Sr2MnCrO6 in Fm-3m by r2SCAN+U => mass per unit volume 5.68 g cm⁻³, energy above the lowest-energy combination of other phases 37 meV per atom, DOS(E$_F$) 0.29 per eV per atom
layered LiMnO$_2$ by DFT-PBE => highest magnetic moment on any atom 3.03 Bohr magnetons, saturation magnetization 0.00 T, energetic preference for ferromagnetism over the lowest-lying alternative ordering -139 meV per magnetic atom [experiment: LiMnO2 (Pmmn): ordered moment 3.69 μB (for Mn, 11 K, neutron powder diffraction)]
defect chalcopyrite HgIn2Te4 in I-4 by r2SCAN+rVV10 => mass per unit volume 6.35 g cm⁻³, cohesive energy per atom 2.67 eV per atom [experiment: density 6.3 g/cm³ (defect chalcopyrite (uncertain))]
cubic perovskite LiBaF$_3$ by DFT-r2SCAN => mass per unit volume 5.29 g cm⁻³, cohesive energy per atom 5.05 eV per atom [experiment: density 5.2 g/cm³]
MnGeO$_3$ ilmenite by r2SCAN+U => highest magnetic moment on any atom 4.16 Bohr magnetons, saturation magnetization 0.00 T, energetic preference for ferromagnetism over the lowest-lying alternative ordering -41 meV per magnetic atom [experiment: ordered moment 4.6 μB (for Mn, 4.2 K, time-of-flight neutron powder diffraction)]
Cs$_2$Li$_2$NiO$_4$ in #2 by r2SCAN+rVV10 => E$_f$ -1.4 eV per atom
BaCu$_3$O$_4$ in #123 by DFT-r2SCAN => cell volume per atom 15 Å³/atom [experiment: BaCu3O4 (Cmmm): volume 14.80 Å³/atom (diffraction)]
BiCuCr$_2$O$_6$ in #1 by DFT-r2SCAN => E$_f$ -1.6 eV per atom
ScRu$_2$ in #227 by DFT-r2SCAN (remark: the magnetic order is undecided) => magnetization M 0.1 μ_B/atom
KCrF$_4$ in #189 by DFT-r2SCAN => magnetization M 0.0 μ_B/atom
BaZn2Sb2 in P-3m1, no spin by DFT-r2SCAN => calculated VBM–CBM gap 0.0 eV
CsFeCrO$_4$ in #159 by DFT-PBE => highest magnetic moment on any atom 3.17 Bohr magnetons, saturation magnetization 0.27 T, Fermi-level spin polarization magnitude 100 %, energetic preference for ferromagnetism over the lowest-lying alternative ordering 48 meV per magnetic atom